BaCu2P2 in I4/mmm was studied in PBEsol, where its mean atomic volume equals 18.4 Å^3/atom. Experiment gives unstrained PtTe2 (P-3m1) a volume of 24.43 Å³/atom (diffraction). moncheite (PtTe2) (under biaxial strain of -0.8% in the (0001) plane) was studied in HSE06, where its mean atomic volume equals 25.2 Å^3/atom. Within HISS, Ag2ZnSiSTe3 in Cm is found to have a hole eff. mass (directional harmonic avg.) of 0.506 m_0, a G_VRH of 19.17 GPa, an isotropic Young's modulus in the Voigt–Reuss–Hill (VRH) scheme of 51.01 GPa, a maximum phonon frequency at Γ (simulation cell) of 470.6 1/cm, a ν (Hill average) of 0.331 and a longitudinal wave velocity of the polycrystalline aggregate of 3.712 km s⁻¹. Experimentally, unstrained AgCl (Fm-3m) has a band gap of 3.0 eV. rock-salt AgCl in Fm-3m (-1.6% uniaxial strain along [111]) was studied in rSCAN, where its theoretical E_gap equals 1.37 eV. Within PET-OMAD-S (machine-learned potential), SrMgCd2Zn2 in P-3m1 is found to have a K0 of 44 GPa. Within BEEF-vdW, Ta2Ru3IrAl2 in P4mm is found to have an electronic DOS in a window of about ±0.2 eV centered on the Fermi energy of 0.554 states/eV per atom. ordered MgSi0.5Ge0.5Se3 in R3 was studied in vdW-DF-cx (remark: doubtful: the gap is so narrow that the bands may be crossed or inverted), where its theoretical smallest valence-to-conduction band gap at the same k-point equals 0.291 eV. SrBeSbH in P3m1 (-1.5% [0001] uniaxial strain) was studied in HSE06, where its lowest optical-branch frequency at the BZ center (negative for an imaginary mode) equals 125.2 1/cm. Within LDA, LuScAl4S8 in C2/m (constrained to the LuScIn4S8 lattice) is found to have an electronic DOS in a window of about ±0.4 eV centered on the Fermi energy of 0.405 states/eV per atom. Al2Ga2P2BiSb in Pmm2 was studied in HSE06, where its Debye temperature from elastic wave velocities equals 321.0 K. CuBiO4 in I-4 was studied in PBEsol (remark: without LO-TO splitting), where its highest phonon wavenumber at q = 0 (without LO–TO splitting) equals 610 1/cm. AgCN in R3m was studied in HSE06+D3, where its theoretical E_gap equals 4.69 eV.